Computed values

FeCoCuPb (F-43m) by WC (remark: doubtful) → near-Fermi-level density of states (DOS, window half-width ≈ 0.2 eV) 0.433 states/eV per atom, DOS spin polarization near EF -7.60 %
monoclinic NbTaY2O8 (C2, No. 5), under biaxial strain of +2.25% in the (010) plane by GGA-PBE → calculated Eg^dir 3.896 eV
rutile tin dioxide, external pressure of 8 GPa by GGA-PBEsol (remark: without LO-TO splitting) → maximum zone-center phonon frequency (no LO-TO splitting) 781 cm^-1; vs experiment: SnO2 (rutile, P42/mnm) at ambient pressure: highest zone-centre phonon 776 cm⁻¹ (B2g Raman)
tetragonal PbAg2GeSe4 (I-4, No. 82) by PET-MAD-S 1.6 (machine-learned potential) → formation energy -0.28 eV per atom
YScInN3 (I4mm), +2% biaxial strain in the (100) plane, other dimensions held by GGA-PBEsol (remark: without LO-TO splitting) → maximum zone-center phonon frequency (no LO-TO splitting) 551 cm^-1
bcc iron by GGA-PBE → volume per atom 11.4 Å³ per atom; vs experiment: volume 11.76 Å³/atom (298 K, diffraction)
monoclinic Ni3PdGe2Si2 (Pm, No. 6), under biaxial strain of +0.75% in the (010) plane by MACE-MPA-0 (machine-learned potential) → volume per atom 13.6 Å³ per atom
orthorhombic Nb2O5 (niobium(V) oxide) (Pbam, No. 55), +1% axial strain in the [010] direction by r²SCAN → static relative permittivity 19.7; vs experiment: unstrained Nb2O5 (amorphous): static permittivity 41.4 (ac value)
trigonal HgMg2O3 (P-3m1, No. 164) by GGA-PBEsol → density 7.515 g/cm^3, average nearest-neighbor distance ⟨dNN⟩ 2.166 Å, a 3.096 Å, lattice constant c 7.914 Å, average distance from the Hg site to its 6 nearest neighbors 2.429 Å
orthorhombic HgPbSSe (Pmm2, No. 25) by GLLB-SC → CBM effective mass 0.28 m_e
monoclinic CrPdO2 (C2/m, No. 12), -3% axial strain in the [010] direction by MACE-MPA-0 (machine-learned potential) → volume per atom 11.9 Å³ per atom
ZrS2 (zirconium disulfide), nanosheet by r²SCAN → VBM depth below vacuum 6.81 eV
tetragonal Zr7HfN8 (I4/mmm, No. 139) by PET-OMat-S (machine-learned potential) → formation energy -1.82 eV per atom
PdIn3 (I4/mmm) by GGA-PBEsol → density 9.168 g/cm^3, average nearest-neighbor distance ⟨dNN⟩ 3.061 Å, a 4.329 Å, lattice constant c 8.715 Å, average distance from the Pd site to its 12 nearest neighbors 3.068 Å
wurtzite magnesium telluride (P63mc, No. 186), uniaxially strained by +3% along [1-100], zero transverse strain by GGA-PBEsol → static relative permittivity 8.2; vs experiment: unstrained MgTe (β, wurtzite, P63mc): static permittivity 6.1
tetragonal Sn3Eu (P4/mmm, No. 123) by r²SCAN → total magnetic moment per atom 0.00 Bohr magnetons per atom
orthorhombic K4As3 (Cmcm, No. 63) by r²SCAN (remark: doubtful: it includes the strain energy of another functional's geometry) → formation energy -0.57 eV per atom
orthorhombic Pb2ZrTiO6 (PZT 50/50) (Pmm2, No. 25), uniaxially strained by +2% along [001], zero transverse strain by GGA-PBE → E(ε) − E(0) 0.452 meV per atom, σ (uniaxial, tension positive) 0.871 GPa
rhombohedral indium monoselenide, -1.6% axial strain in the [11-20] direction by PBE+D3(BJ) → directionally averaged hole effective mass (harmonic mean) 0.128 m_e, E(ε) − E(0) 1.291 meV per atom, σ (uniaxial, tension positive) -0.891 GPa; vs experiment: unstrained InSe (γ, R3m): hole mass 0.17 m_e (along c, photoluminescence)
tetragonal In2PAs (P-4m2, No. 115), under biaxial strain of +1.5% in the (001) plane by GFN1-xTB (tight binding) → volume per atom 27.5 Å³ per atom
cubic SnNiAg2 (Fm-3m, No. 225), external pressure of 3 GPa by GGA-PBE → near-Fermi-level density of states (DOS, window half-width ≈ 0.2 eV) 0.472 states/eV per atom, avg. Fermi velocity vF 6.911 10⁵ m/s
trigonal CaMn2SbBi (P3m1, No. 156), +0.8% axial strain in the [11-20] direction by DFT-LDA → total magnetic moment per atom 0.00 Bohr magnetons per atom
tetragonal HfZrO4 (I-4m2, No. 119), +3% biaxial strain parallel to (001), zero out-of-plane strain by optB88-vdW → calculated E_gap 3.85 eV
hexagonal CuK5Se3 (P-62m, No. 189) by rSCAN → calculated Eg^dir 0.921 eV